DFT results

At the r2SCAN level, ZnCdIn4Se8 in C2 (-1% uniaxial strain along [001]) shows a conduction-band effective mass of 0.15 m₀.
According to PBEsol, ScRuFe2O6 (scandium ruthenium iron oxide) in R3, rhombohedral has a lattice parameter a of 5.043 Å, a c-axis length of 14.12 Å, a ρ of 5.667 g cm⁻³, an average nearest-neighbor distance of 1.950 Å, a shortest center-to-vertex distance in the O coordination polyhedron of 1.903 Å and a longest center-to-vertex distance in the O coordination polyhedron of 2.167 Å.
According to PBE+D3(BJ), ZrS2 (zirconium sulfide) in P-3m1, trigonal has a V/N of 21.8 Å3/atom.
At the RPBE level, LuSbAs in C2, monoclinic shows an average DOS within approximately ±0.4 eV of the Fermi level of 0.267 states/eV per atom.
According to r2SCAN, TlSe-type KInS2 (remark: without LO-TO splitting) has an ω_max(Γ) of 342 1/cm.
At the PBEsol level, ZrTi3O8 (zirconium titanium oxide) in C222, orthorhombic shows an E_form of -3.23 eV/atom.
At the PBE level, V2Te3 in R-3 shows a V/N of 25.1 Å3/atom.
According to LDA, pyrite-type ZnSe2 has an E_form of -0.34 eV/atom.
According to PBE, CoNiSi4 (cobalt nickel silicide) in C2/m, monoclinic has a V/N of 13.1 Å3/atom.
At the HSE06 level, 2H-CuAlO2 (uniaxial [0001] strain of -4.5%) shows a calculated min. direct gap of 4.007 eV.
As measured, SnSe2 (P-3m1) has a volume of 25.74 Å³/atom (diffraction). According to PBE+D3, 1T-SnSe2 has a V/N of 26.6 Å3/atom.
According to SCAN, InGaAs2 in Pmn21 has a V/N of 25.4 Å3/atom.
At the SevenNet-l3i5 (machine-learned potential) level, TiCuPtAl in P4mm shows an E_form of -0.60 eV/atom.
At the MACE-MPA-0 (machine-learned potential) level, La2GaInO6 (lanthanum gallium indium oxide) in R-3, rhombohedral shows a lowest ω_opt(Γ) (< 0 if imaginary) of 48.40 1/cm.
According to r2SCAN+rVV10, LaScAl2O6 (lanthanum scandium aluminum oxide) in I-42m, tetragonal has a hole effective mass (harmonic mean over directions) of 1.074 m₀.
According to PBEsol, Mo9PtCoCu in P4mm has a ρ of 11.30 g cm⁻³, an average nearest-neighbor distance of 2.705 Å, a lattice parameter a of 3.883 Å, a c-axis length of 11.51 Å and an average nearest-neighbor distance at the 12-coordinate Co site of 2.706 Å.
At the HSE06@PBE level, In4Se3S in P3m1, trigonal shows a calculated band-gap energy of 0.99 eV.
At the PBE level, VNbC2 (vanadium niobium carbide) in P-6m2, hexagonal (under biaxial strain of -2% in the (0001) plane) shows a V/N of 10.0 Å3/atom.
According to PET-OMat-S (machine-learned potential), intermetallic MnFePd3Ni3 in Amm2, orthorhombic (under biaxial strain of -1.5% in the (001) plane) has a V/N of 12.9 Å3/atom.
According to PBEsol, InSbNAs in R3m, rhombohedral has a calculated band-gap energy of 0.16 eV.
At the PBEsol level, YSb2 (yttrium antimonide) in P6/mmm, hexagonal shows a V/N of 26.1 Å3/atom.
According to PBE+rVV10L, Sn2Ge3Te5 in C2/m, monoclinic (remark: doubtful: it includes the strain energy of another functional's geometry) has an E_form of -0.17 eV/atom.
At the LDA level, D03 Fe3Al shows a V/N of 10.9 Å3/atom.
At the rVV10 level, intermetallic MnBi in P6_3/mmc, hexagonal (under biaxial strain of +2.4% in the (0001) plane) (remark: doubtful) shows an E_strained − E_unstrained of 7.857 meV per atom.